First-principles data

Calculations on monoclinic Sn₄Cu₉Ag₃ (space group #6) (+1.5% [001] uniaxial strain) with DFT (PBE) yield a volume of 16.0 Å³/atom.

With DFT-LDA, we obtain for a sheet of Ge₂S₂TeSe (ε_biax = +0.8% in plane) a density of states within about 0.2 eV of the Fermi level of 0.310 states/eV per atom, an energy relative to the unstrained cell of 1.195 meV/atom and a mean in-plane stress, positive in tension of 0.846 N/m.

Calculations on monoclinic NbTa₃N₄O₄ (space group #8) (+3% biaxial strain in (001), no Poisson relaxation) with MACE-MPA-0 (machine-learned potential) yield an energy relative to the unstrained cell of 33.78 meV/atom and a mean in-plane stress, positive in tension of 12.28 GPa.

Calculations on hexagonal boron nitride (+1% [1-100] uniaxial strain) with GW (G0W0@LDA) yield a calculated band gap of 4.87 eV. Experiment gives unstrained BN (hexagonal, P63/mmc) a band gap of 6.4 eV (approximate).

With r2SCANh, we obtain for hexagonal CsNiCl₃ (cesium nickel trichloride) (space group #194) (+2.4% [0001] uniaxial strain) a net magnetic moment of 0.40 μB/atom.

With WC, we obtain for CuAl2-type iron distannide (ferromagnetic (110) planes stacked antiferromagnetically) a density of states within about 0.4 eV of the Fermi level of 0.528 states/eV per atom and a largest spin moment on one atom of 1.605 μB. As measured, FeSn2 (tetragonal, I4/mcm) has an ordered moment of 1.6 μB (for Fe, neutron diffraction).

Calculations on tetragonal YSc₄N₅ (space group #139) with r2SCAN meta-GGA yield a volume of 12.1 Å³/atom.

With PBE0, we obtain for monoclinic Cu₇InO₄ (space group #12) ((001) biaxial strain, ε = +2.25%) a calculated band gap of 2.02 eV.

With GFN1-xTB (tight binding), we obtain for 4H-SiC (space group P63mc) (+0.75% biaxial strain in the (0001) plane) a volume of 11.4 Å³/atom. Experimentally, unstrained SiC (R3m) has a volume of 10.34 Å³/atom (diffraction).

With mBJ, we obtain for trigonal In₂BiYO₆ (space group #164) ((0001) biaxial strain, ε = +4.5%) a calculated band gap of 2.70 eV.

With DFT (PBEsol), we obtain for rhombohedral VTaLi₂O₆ (space group #148) a formation energy of -2.52 eV/atom.

With PET-OMat-S (machine-learned potential), we obtain for MnFe2Pd3 (space group P2/m) a shear modulus (Hill average) of 66.11 GPa, a Young's modulus (Hill average) of 170.1 GPa, a Poisson's ratio (Hill average) of 0.287, a longitudinal speed of sound in a polycrystal of 4.833 km/s, a transverse speed of sound in a polycrystal of 2.642 km/s and an elastic Debye temperature of 362.2 K.

With HSE06 hybrid DFT, we obtain for trigonal MgY₂Se₄ (space group #156) (pressure: 1.5 GPa) a calculated band gap of 1.00 eV.

With DFT (PBEsol), we obtain for rhombohedral NbTaLi₂O₆ (space group #146) (+0.8% [1-100] uniaxial strain) a lattice constant a of 5.167 Å, a lattice constant c of 13.77 Å, a density of 6.033 g/cm³, a mean distance to the nearest neighbour of 1.932 Å, a shortest distance from Li to its first shell of neighbours of 2.036 Å and a longest distance from Li to its first shell of neighbours of 2.292 Å.

With PBE0, we obtain for monoclinic CdZnMg₄O₆ (space group #6) a calculated band gap of 4.86 eV.

Calculations on hexagonal ScP (scandium monophosphide) (space group #194) with DFT (PBEsol) yield a lowest optical phonon at the zone centre (negative if imaginary) of 112.2 cm⁻¹.

With DFT (PBEsol), we obtain for a sheet of SnSe (+1% biaxial strain in its plane) an electron affinity of 3.55 eV.

Calculations on cubic TlI (thallous iodide) (space group #225) with GW (G0W0@PBE) yield a calculated band gap of 3.30 eV. Measurements on TlI (Cmcm) find a band gap of 2.8 eV.

With r2SCAN meta-GGA, we obtain for ilmenite silver metaantimonate (space group #148) a volume of 13.8 Å³/atom. Experiment gives AgSbO3 (Fd-3m) a volume of 13.44 Å³/atom (298 K, diffraction).

Calculations on rhombohedral SnCdF₆ (space group #148) with revPBE yield a mean electron effective mass of 0.56 m_e.

Calculations on triclinic ordered BeI₁.₂₅Br₀.₇₅ (space group #1) ((001) biaxial strain, ε = -1.5%) with r2SCAN+D3(BJ) yield an energy relative to the unstrained cell of 0.846 meV/atom and a mean in-plane stress, positive in tension of -0.269 GPa.

With MACE-MPA-0 (machine-learned potential), we obtain for tetragonal SnMoS₄ (space group #115) (remark: doubtful) a lowest optical phonon at the zone centre (negative if imaginary) of 70.97 cm⁻¹.

Calculations on trigonal KAgCl₂ (potassium dichloroargentate(I)) (space group #164) with DFT (PBEsol) yield a formation energy of -1.16 eV/atom.

With vdW-DF-C09, we obtain for rhombohedral LaBiO₃ (space group #161) a formation energy of -2.50 eV/atom.

Calculations on a sheet of Bi2Se3 with DFT (PBEsol) yield a mean in-plane Young's modulus of the sheet of 61.95 N/m.

Calculations on LaIn6 (space group P4/nbm) with PBE+D3(BJ) yield a density of states within about 0.4 eV of the Fermi level of 0.286 states/eV per atom.

With DFT (PBEsol), we obtain for monoclinic WNbTiN₃ (space group #6) a calculated band gap of 0.00 eV.

Calculations on cubic perovskite potassium niobium oxide ((001) biaxial strain, ε = +2%) with DFT (PBEsol) yield a volume of 13.1 Å³/atom. In experiments on unstrained KNbO3 (P4mm), the volume is 12.98 Å³/atom (diffraction).

With revPBE, we obtain for NaAgSe (space group P4/nmm) a volume of 23.6 Å³/atom.

With GFN1-xTB (tight binding), we obtain for germanium-I a Vickers hardness (empirical estimate) of 4.942 GPa, a longitudinal speed of sound in a polycrystal of 4.780 km/s, a transverse speed of sound in a polycrystal of 2.572 km/s and an elastic Debye temperature of 294.8 K. When it is measured, the Knoop hardness is 750 kgf/mm², the longitudinal speed of sound is 5400 m/s, the transverse speed of sound is 3.1 km/s (293 K) and the Debye temperature is 374 K (pure).

Calculations on orthorhombic Ba₂OI₂ (space group #65) (under uniaxial strain of +2% in the [010] direction, other dimensions fixed) with DFT (PBE) yield a mean distance to the nearest neighbour of 3.073 Å, a shortest distance from Ba to its first shell of neighbours of 2.632 Å and a longest distance from Ba to its first shell of neighbours of 2.632 Å.

Calculations on Sr2OCl2 (space group Cmmm) with DFT (PBEsol) yield a mean electron effective mass of 0.60 m_e.